Computed values

magnesium pyrovanadate (C2/m), biaxially strained by -1% in the (100) plane by r²SCAN → energy relative to the unstrained cell 1.288 meV/atom, mean in-plane stress, positive in tension -1.709 GPa
dicopper oxide (Fd3̄m) by GGA-PBEsol → energy of formation -0.15 eV per atom [measured: Cu2O (Pn-3m): formation enthalpy = -40 kcal/mol]
Ca2 Na1 O1 P1 (P4/mmm) by GGA-PBEsol (remark: doubtful) → mean electronic relative permittivity 7.496, long-wavelength refractive index (mean over directions) 2.738
GeO2 (I41/amd) by r²SCAN → density 5.575 g/cm³, mean distance to the nearest neighbour 1.876 Å, lattice constant a 3.709 Å, lattice constant c 9.062 Å, mean distance from Ge to its 6 nearest neighbours 1.889 Å [measured: GeO2 (phase not stated): density = 4.28 g/cm³]
Ga2 In1 Se1 Te2 (Cm), biaxially strained by +1.5% in the (001) plane by r2SCAN+D3(BJ) → lattice constant a 17.69 Å, lattice constant b 4.131 Å, lattice constant c 10.90 Å, density 5.202 g/cm³, mean distance to the nearest neighbour 2.569 Å, shortest distance from Se to its first shell of neighbours 2.461 Å
Fe1 Pd1 Pt1 Ta1 (I4̄m2), (001)-plane biaxial strain: +2%, cell clamped out of plane by r²SCAN → lowest optical phonon at the zone centre (negative if imaginary) 101.0 cm⁻¹
zircon lutetium vanadate by PET-MAD-S 1.6 (machine-learned potential) → volume 12.7 Å³ per atom [measured: volume = 12.80 Å³/atom (298 K, diffraction)]
C1 Ca1 P2 (R3̄m) by GGA-PBEsol → hole mass (harmonic mean over directions) 0.209 m_e, elastic constant C11 35.87 GPa, elastic constant C12 27.79 GPa, elastic constant C13 29.42 GPa, elastic constant C33 67.54 GPa
Be1 P2 Si1 (Pna2₁) by HISS (remark: without LO-TO splitting) → top optical phonon 613 cm⁻¹
Ag1 Ca2 In4 Pt1 (Amm2) by GGA-PBEsol → volume 22.7 Å³ per atom
Cr1 O6 Pb2 Sb1 (C2/m) by LDA+U → largest spin moment on one atom 2.788 μB
Al1 Li2 (C2/m) by r²SCAN → density of states within about 0.2 eV of the Fermi level 0.287 states/eV per atom
Ru2GeAl (P4/mmm) by PET-OMat-S (machine-learned potential) → elastic constant C44 56.16 GPa, Poisson's ratio (Hill average) 0.327, longitudinal speed of sound in a polycrystal 5.796 km/s, transverse speed of sound in a polycrystal 2.938 km/s, elastic Debye temperature 409.9 K
Cl6 Cr1 Mg1 (R3̄) by r²SCAN → bulk modulus 35 GPa
Cu2 Hg1 S4 Sn1 (I4̄2m), under uniaxial strain of -1.6% in the [100] direction by GGA-PBEsol → energy relative to the unstrained cell 0.678 meV/atom, uniaxial stress, positive in tension -0.636 GPa
As1 K1 Zn1 (P4/nmm) by PET-MAD-S 1.6 (machine-learned potential) → volume 24.3 Å³ per atom [measured: As1 K1 Zn1 (P63/mmc): volume = 26.43 Å³/atom (diffraction)]
TaNb5As2P4 (Imm2), -3% biaxial strain in the (001) plane by r2SCAN+SOC → energy relative to the unstrained cell 34.74 meV/atom, mean in-plane stress, positive in tension -11.23 GPa
F6 Fe1 V1 (R3̄) by optB88-vdW (remark: doubtful: it includes the strain energy of another functional's geometry) → energy of formation -2.86 eV per atom
D023 Pd₃In, (100)-plane biaxial strain: +2%, cell clamped out of plane by OFR2 → energy relative to the unstrained cell 12.64 meV/atom, mean in-plane stress, positive in tension 6.483 GPa
O1 Ta1 Ti3 (Pm3̄m) by PBEsol+DMFT → calculated band gap 0.00 eV
Ga2 Si2 Y1 (P3̄m1) by HSEsol+SOC → calculated band gap 0.00 eV
Pt1 S2 Se2 Ti1 (P3̄m1), under an applied pressure of 4.5 GPa by r2SCAN+D3(BJ) → volume 18.5 Å³ per atom
ordered ZrTa₀.₅Nb₂.₅Se₆ (P1) by r²SCAN → volume 24.4 Å³ per atom
ordered Mg₀.₂₅Cd₀.₇₅Se (Cm) by GGA-PBEsol → bulk modulus 51 GPa